DFT results

[r2SCAN meta-GGA] Ta3Rh5 (Cmmm), ε_biax = -0.8% in the (001) plane: longest distance from Rh to its first shell of neighbours = 2.861 Å, strain normal to the (001) plane = 1.082 %
[HSE06 hybrid DFT] V5Al (Cmmm) (remark: without LO-TO splitting): top optical phonon = 391 cm-1
[MACE-MPA-0+D3(BJ) (machine-learned potential)] Ga3AlNAs3 (Pm), ε_biax = -0.5% in the (001) plane: energy relative to the unstrained cell = 0.380 meV/atom, mean in-plane stress, positive in tension = -0.644 GPa
[PBEsol+U] TaBiV2O10 (Amm2) (remark: doubtful): hole mass (harmonic mean over directions) = 1.887 m_e
[rev-vdW-DF2] cubic copper nitride (remark: without LO-TO splitting): top optical phonon = 648 cm-1; vs lab value: Cu3N (cubic anti-ReO3, Pm-3m): highest zone-centre phonon = 629.1 cm⁻¹ (film, FTIR reflectivity and transmissivity)
[PET-MAD-S 1.6 (machine-learned potential)] SrAlGaGe2 (I-4m2) (remark: doubtful: it relaxed to a cell whose proportions differ from the given one's by over 8%; without LO-TO splitting): top optical phonon = 280 cm-1
[TASK] Pb3S2Se (P-3m1) (remark: doubtful): hole mass (harmonic mean over directions) = 0.178 m_e
[GGA-PBEsol] La3YIn4O12 (Pm): static permittivity = 25.9